{"formula": "cubic perovskite FeO₃Sr", "sg": "Pm3̄m, no. 221", "xc": "CHGNet 0.3.0 (machine-learned potential)", "mean atomic volume [Å^3/atom]": 12.0}
{"formula": "4H-Cu", "sg": "P63/mmc", "experiment": "Cu (Fm-3m): volume = 11.83 Å³/atom (diffraction)", "xc": "MACE-MPA-0 (machine-learned potential)", "mean atomic volume [Å^3/atom]": 12.0}
{"formula": "fcc HNi", "xc": "DFT (PBEsol)", "mean atomic volume [Å^3/atom]": 6.2}
{"formula": "Ge₅Sn", "sg": "C2/m, no. 12", "xc": "SevenNet-0 (machine-learned potential)", "mean atomic volume [Å^3/atom]": 25.8}
{"formula": "Al₇Mg", "sg": "R3̄m, no. 166", "xc": "PET-MAD-S 1.6 (machine-learned potential)", "mean atomic volume [Å^3/atom]": 16.6}
{"formula": "CaMgSe₂", "sg": "P4/mmm, no. 123", "xc": "DFT (LDA)", "mean atomic volume [Å^3/atom]": 22.3}
{"formula": "YRe2GeC", "sg": "Cmcm", "xc": "rev-vdW-DF2", "mean atomic volume [Å^3/atom]": 16.1}
{"formula": "Na2Li2SeS3", "sg": "P3m1", "xc": "PBE+D3", "mean atomic volume [Å^3/atom]": 19.9}
{"formula": "Ga₃In₂P₂Sb₃", "sg": "Imm2, no. 44", "xc": "DFT (LDA)", "mean atomic volume [Å^3/atom]": 26.6}
{"formula": "ordered Ge₁.₅Sn₁.₅P₄", "sg": "P6̄, no. 174", "xc": "PET-MAD-S 1.6 (machine-learned potential)", "mean atomic volume [Å^3/atom]": 26.4}
{"formula": "KTaO3", "sg": "C2/m", "experiment": "KTaO3 (Pm-3m): volume = 12.69 Å³/atom (298 K, diffraction)", "xc": "SevenNet-l3i5 (machine-learned potential)", "mean atomic volume [Å^3/atom]": 16.3}
{"formula": "GeSSe", "sg": "P3m1, no. 156", "xc": "DFT (LDA)", "mean atomic volume [Å^3/atom]": 20.0}